Simulation summary

Compound  Space group  System  Functional  Remark  Result  experiment
HfSSe  P21/m  Cl substituting for S, 1 in 8  PBE+D3(BJ)  -  substitution energy -0.04 eV  -
GaInNAs(11-20) surface  R3m  5.6 Å thick film  PBE+D3(BJ)  -  theoretical minimum direct band gap 0.485 eV  -
Sn5S7Se3  Cm  -  PBE+D3(BJ)  -  unit-cell edge length a 13.42 Å; cell length b 3.722 Å; unit cell dimension c 14.14 Å; D_calc 4.972 g/cm³; mean nearest-neighbor separation 2.608 Å; β angle of the conventional unit cell 94.08 °  -
WTaS4  P-6m2  La replacing Ta, 1 of 4 replaced  r2SCAN+D3(BJ)  -  substitution energy 1.96 eV  -
oP10-FeB4  -  -  DFT-PBE  -  volume 7.2 Å³/atom  volume 7.28 Å³/atom (diffraction)
GaLaBaO4  P2_12_12_1  Cd replacing Ga, 1 of 4 replaced  DFT-PBEsol  doubtful: it includes the strain energy of another functional's geometry  substitution energy 3.97 eV  -
Ag3Pd  -  (100)-oriented film, around 10 angstroms thick, outermost palladium swapped out for cadmium  DFT-r2SCAN  -  average DOS within approximately ±0.2 eV of the Fermi level 0.334 states/eV per atom  -
SnGe5N8  Pm  neutral vacant Ge site (site 1 of 5), 28-atom host supercell, chemical potentials taken from the elemental phases  DFT (LDA)  doubtful: it includes the strain energy of another functional's geometry  formation enthalpy 9.60 eV  -